Computed values

cobalt digermanide (CoGe2) (I4/mcm, #140) by HSE06 → stiffness matrix element C33 307.6 GPa, stiffness matrix element C44 36.25 GPa, VRH Poisson's ratio 0.311, vL (polycrystal) 5.524 km/s, shear sound speed (polycrystalline) 2.894 km/s, θD from elastic constants 405.4 K
Pd2PTe3 (P-3m1, #164), lattice fixed to that of Pd2AsTe3 by rVV10 → DOS within ~0.4 eV of EF 0.417 states/eV per atom
Eu2Au10AlGa (P-4m2), on the lattice of Ca2Au10AlGa by PBEsol → net magnetization 0.98 μB per atom
Pd5S5O3 (Cm, #8), lattice fixed to that of Ni5S5O3 by r²SCAN → DOS within ~0.4 eV of EF 0.361 states/eV per atom
RbAuSe (Cmcm, #63), biaxial ε∥ = -2%, (001) plane by PBEsol → min. optical phonon freq. at Γ (imag. as negative) 10.79 cm-1, ε∞ (isotropic average) 4.965, orientationally averaged refractive index in the long-wavelength limit 2.228
Zr2Ta2NbCo (C2/m, #12) by r²SCAN → enthalpy of formation -0.07 eV atom⁻¹
ordered HgS0.25Se0.25Te0.5 (Ama2, #40) by PET-OMat-S+D3(BJ) (machine-learned potential) → atomic volume 31.3 Å³/atom
TiCu3Al2 (P6_3/mmc, #194) by HSE06 → enthalpy of formation -0.24 eV atom⁻¹
CoMn (P4/mmm, #123), lattice fixed to that of IrMn by PBEsol → calculated electronic band gap 0.00 eV
C4H5N3O2 (P1, #1), at 2 GPa by r2SCAN+D3(BJ) → cell length a 3.596 Å, lattice parameter b 5.492 Å, c-axis length 6.137 Å, ρ_calc 1.794 g cm⁻³, average nearest-neighbor distance ⟨dNN⟩ 1.169 Å, smallest first-neighbour distance of nitrogen 1.231 Å; vs observed: C4H5N3O2 (P1): a = 3.898, b = 5.723, c = 6.267 Å (single crystal, 104.8 K, single-crystal X-ray diffraction, on the paper's own axes)
Ti5In4 (I4/mmm, #139), +2.25% shear, axes [100] and [001] by vdW-DF-C09 → DOS within ~0.2 eV of EF 0.771 states/eV per atom
NbV2Ge (Ama2), on the lattice of NbV2Si by PBEsol → incompressibility 219 GPa
Pd9AuSn2 (P-3m1) by SG4 → atomic volume 15.6 Å³/atom
NbRu2Al (P4/mmm, #123) by MACE-MPA-0 (machine-learned potential) → incompressibility 262 GPa
Pb3HfMn2O9 (P-3m1, #164) by SCAN0 → net magnetization 0.00 μB per atom
Ge4Si7C (P3m1, #156), biaxial ε∥ = -0.75%, (0001) plane by HSE06 → calculated electronic band gap 0.00 eV